Ge₄Pd₂PtRu (Pm); optB88-vdW; heat of formation -0.38 eV per atom
ReS₂Te₂W (P-6m2); PBE+D3(BJ); average volume per atom 20.8 Å3/atom
S₂Se₂VW (P3m1); vdW-DF2 (remark: doubtful: it includes the strain energy of another functional's geometry); heat of formation -0.64 eV per atom
GeO2 (P63/mmc); DFT (PBE); calculated bandgap energy 2.57 eV; vs lab value: GeO2 (amorphous): optical gap = 5.6 eV (absorption edge, fused glass)
Hf₃Se₇TaTe (P3m1), -1.5% uniaxial strain along [0001]; DFT (PBE); near-Fermi-level density of states (DOS, window half-width ≈ 0.4 eV) 0.281 states/eV per atom
Co₂FeMn (P4/mmm); MEAM (force field); C44 122.9 GPa; Poisson's ratio (Hill) 0.367
AsCu₃Se₄ (I-42m); DFT (PBEsol); average volume per atom 21.1 Å3/atom
Ga2TeSe (P63mc), +1.5% biaxial strain in the (0001) plane; PBE+D3(BJ); calculated bandgap energy 0.23 eV; vs lab value: GaTe0.5Se0.5 (alloy, monoclinic, C2/m): band gap = 1.8 eV (nanostructure, photoluminescence)